Computed values

Measurements on CsGaTe2 (C2/c) find a volume of 38.40 Å³/atom (diffraction).
Task: estimate the r²SCANh result for cesium gallium telluride (CsGaTe$_{2}$) (space group #186).
Answer: volume per atom 43.4 Å³/atom

Task: estimate the diffusion Monte Carlo on cohesion (with LDA's fixed nodes) result for zirconium tin oxide (ZrSn$_{2}$O$_{4}$) (space group #139).
Answer: DMC atomization energy per atom 5.77 eV/atom

Measurements on LuPO4 (I41/amd) find a formation enthalpy of -1956 kJ/mol (powder, 298.15 K, oxide-melt solution calorimetry).
Task: estimate the r²SCAN result for zircon-type LuPO$_{4}$ (space group #141).
Answer: E$_{form}$ -3.26 eV/atom

Task: estimate the r²SCAN result for ThZr3Pt4 (space group Pmma).
Answer: E$_{form}$ -1.20 eV/atom

Task: estimate the r²SCAN result for CaLaScHfO6 (space group P21).
Answer: shear modulus of elasticity 87 GPa and modulus of elasticity 223 GPa

Q: What does r²SCAN give for intermetallic NbPdZn$_{2}$ (space group #225)?
A: The volume per atom is 14.9 Å³/atom.

Task: estimate the r²SCAN result for chromium zinc germanide (Cr$_{2}$ZnGe) (space group #12).
Answer: largest local moment 3.59 Bohr magnetons, μ_0M_s 0.00 T and absolute value of the spin polarization at E$_{F}$ 0.00 %

Task: estimate the r²SCAN+rVV10 result for calcium tin sulfide (Ca$_{2}$SnS$_{4}$) (space group #10).
Answer: volume per atom 22.9 Å³/atom

Task: estimate the r²SCAN result for the (131) ordered TiGe$_{0.5}$Si$_{1.5}$ surface (space group #20).
Answer: specific surface energy 1.69 J/m^2

Q: What does HSE06 give for keutschite (AgCu$_{2}$AsS$_{4}$)?
A: The E$_{form}$ is -0.26 eV/atom.

Q: What does r²SCAN give for intermetallic Ni$_{9}$Sn (space group #83)?
A: The net magnetic moment μ is 0.50 μB/atom.

Q: What does a learned potential, quasi-harmonic to first order, on a structure that the potential relaxed and DFT didn't give for Lu2BeO4 (space group C2/m)?
A: The MLIP-predicted CLTE at T = 300 K, averaged over the three axes is 11.6 10⁻⁶/K, the mean linear thermal expansion coefficient from 300 to 1000 K predicted by a machine-learning potential is 13.2 10⁻⁶/K, the average Grüneisen parameter at 300 K from a machine-learning potential is 2.21 and the thermal pressure coefficient αK_T at 300 K (MLIP) is 7.02 MPa/K.

Q: What does r²SCAN give for niobium chromium carbide (Nb$_{2}$Cr$_{4}$C$_{3}$) (space group #129)?
A: The density is 6.73 g/cm3, the decomposition energy (negative if stable) is 52 meV atom⁻¹, the cohesive energy is 5.75 eV/atom and the DOS(E$_{F}$) is 0.19 per eV per atom.

Q: What does r²SCAN+U give for gold chromium fluoride (AuCrF$_{3}$) (space group #59)?
A: The density is 7.46 g/cm3, the decomposition energy (negative if stable) is 91 meV atom⁻¹ and the DOS(E$_{F}$) is 0.10 per eV per atom.

Experiment gives SiO2 (alpha, P3121) a formation enthalpy of -910.94 kJ/mol (298 K).
Task: estimate the r²SCAN result for high quartz (SiO$_{2}$).
Answer: E$_{form}$ -3.01 eV/atom

Q: What does r²SCAN give for intermetallic Ti$_{2}$CuSn (space group #63)?
A: The volume per atom is 16.7 Å³/atom.

Task: estimate the HSE06 result for SiB$_{2}$CS$_{2}$ (space group #156).
Answer: calculated E$_{gap}$ 1.92 eV

Task: estimate the r²SCAN result for copper iridium oxide (Cu$_{4}$IrO$_{4}$) (space group #47).
Answer: largest local moment 0.58 Bohr magnetons, μ_0M_s 0.00 T, absolute value of the spin polarization at E$_{F}$ 0.00 % and magnetic energy difference ΔE = E$_{other}$ − E$_{FM}$ (lowest-energy other order) -35 meV per magnetic atom

Task: estimate the r²SCAN result for intermetallic Lu$_{2}$Co$_{15}$Ru$_{2}$ (space group #166).
Answer: largest local moment 1.92 Bohr magnetons, μ_0M_s 1.36 T, absolute value of the spin polarization at E$_{F}$ 50 % and magnetic energy difference ΔE = E$_{other}$ − E$_{FM}$ (lowest-energy other order) 173 meV per magnetic atom

Task: estimate the HSE06 result for sodium lanthanum technetium oxide (NaLaTc$_{2}$O$_{6}$) (space group #31).
Answer: E$_{form}$ -2.18 eV/atom

Q: What does the RPA on a reaction (on r²SCAN's orbitals) give for cobalt boride (CoB) (space group #62) (reaction: uptake_S)?
A: The energy released on reaction with solid S (RPA) is 0.70 eV per S atom.

Task: estimate the r²SCAN result for Heusler Co$_{2}$VGa.
Answer: density 8.47 g/cm3, decomposition energy (negative if stable) -101 meV atom⁻¹, cohesive energy 4.56 eV/atom and DOS(E$_{F}$) 0.28 per eV per atom

Q: What does r²SCAN give for lithium nickel chromium sulfide (LiNiCr$_{4}$S$_{8}$) (space group #216)?
A: The bulk modulus B is 81 GPa.

Q: What does r²SCAN+rVV10 give for Ge$_{2}$S$_{3}$F$_{2}$ (space group #62)?
A: The E$_{form}$ is -1.16 eV/atom.